the study of doping limits (r²SCAN+rVV10, against HSE06's band edges) gives triclinic AlGaMg4Na2Te8 (space group P1) a p-type doping limit above the valence-band top of 1.11 eV, a n-type doping limit below the conduction-band bottom of 0.94 eV and a lower doping limit of 0.94 eV.

r2SCAN predicts that trigonal C13O4Zr15 (space group P-3m1) has a density of 6.28 g/cm³, an energy above competing phases of 70 meV/atom, a cohesive energy of 7.56 eV/atom and a states at Fermi level of 0.09 per eV per atom.

r2SCAN gives the (10-11) surface of ZrFe3 (space group R-3m) a surface energy of 2.40 J/m².

r²SCANh predicts that monoclinic Ge2KNaO5 (space group P2_1/c) has a theoretical least direct gap of 4.75 eV, a theoretical band gap with spin-orbit coupling of 4.74 eV and a density of 3.40 g/cm³.

r²SCAN+rVV10 predicts that monoclinic PbMnF8 (lead manganese fluoride) (space group C2/m) has a magnetic moment of 0.00 μB per atom.

r²SCAN, quasi-harmonic to first order gives tetragonal BBe2N4P (space group I-4) a mean linear thermal expansion at 300 K by r2SCAN of 3.0 10⁻⁶/K, a mean linear thermal expansion from 300 to 1000 K by r2SCAN of 5.7 10⁻⁶/K, a mean Grüneisen parameter at 300 K by r2SCAN of 0.95 and a thermal pressure coefficient at 300 K by r2SCAN of 2.41 MPa/K.

r2SCAN predicts that the (110) surface of WGa4 (space group Im-3m) has an adsorption energy of whole H2O in r2SCAN of -0.45 eV.

HSE06 gives NbMnSi (space group P-62m) a formation energy of -0.51 eV per atom.

r2SCAN predicts that tetragonal Sc2HfN3 (scandium hafnium nitride) (space group I4/mmm) has a formation energy of -2.16 eV per atom.

HSE06 predicts that rhombohedral Si2C3H6 (space group R-3c) has a theoretical band gap of 4.63 eV.

In the lab, CsSnCl3 (Pm-3m) shows a band gap of 2.83 eV (cubic perovskite, powder, 300 K, UV-visible diffuse reflectance). r²SCAN+rVV10 predicts that cubic cesium tin chloride (space group Pm-3m) has a theoretical band gap of 0.81 eV.

HSE06 predicts that β-KrF2 (space group P42/mnm) has a theoretical band gap of 4.77 eV.

r2SCAN predicts that orthorhombic ZnTi6N4 (zinc titanium nitride) (space group Cmcm) has a theoretical band gap of 0.00 eV.

r2SCAN predicts that the (031) surface of Pt3Ga2Si4 (space group Imm2) has a surface energy of 1.04 J/m².

r2SCAN predicts that monoclinic BaBi4CsO18Rb5Zr4 (space group P2/m) has a formation energy of -2.38 eV per atom.

r²SCAN+rVV10 gives rhombohedral As3Ga3TeZn (space group R3m) a shear modulus of 39 GPa and a Young's modulus of 99 GPa.

In the lab, CdO5Se2 (C2/c) shows a volume of 14.89 Å³/atom (298 K, diffraction). r²SCAN+rVV10 gives monoclinic CdO5Se2 (space group C2/c) a volume of 14.7 Å³ per atom.

r2SCAN gives hexagonal intermetallic ScFe6Sn6(0001) (space group P6/mmm) (slab: large) an adsorption energy of F by r2SCAN of -0.68 eV.

r²SCANh gives monoclinic As2O48Sn17Ti5 (space group C2) a formation energy of -2.08 eV per atom.

r²SCAN disordered spins gives tetragonal ScFe2Si2 (scandium iron silicide) (space group I4/mmm) (transition: Curie) a mean-field Curie temperature from disordered spins of 1290 K.

r²SCAN+rVV10 predicts that a (0 0 1) slab of tetragonal AgAu2TaSe4 (silver gold tantalum selenide) (space group P-42m) (remark: may be polar) has a surface energy of 0.54 J/m².

HSE06 predicts that beta-hafnium nitride iodide has a theoretical least direct gap of 2.94 eV and a theoretical band gap with spin-orbit coupling of 1.35 eV.

r2SCAN predicts that triclinic intermetallic Y4Pt9Al24(0 0 1) (space group P-1) has a work function of 4.43 eV.

r2SCAN gives a (1 1 0) slab of cubic Ti4Ge3 (titanium germanide) (space group I-43d) a surface energy of 1.97 J/m².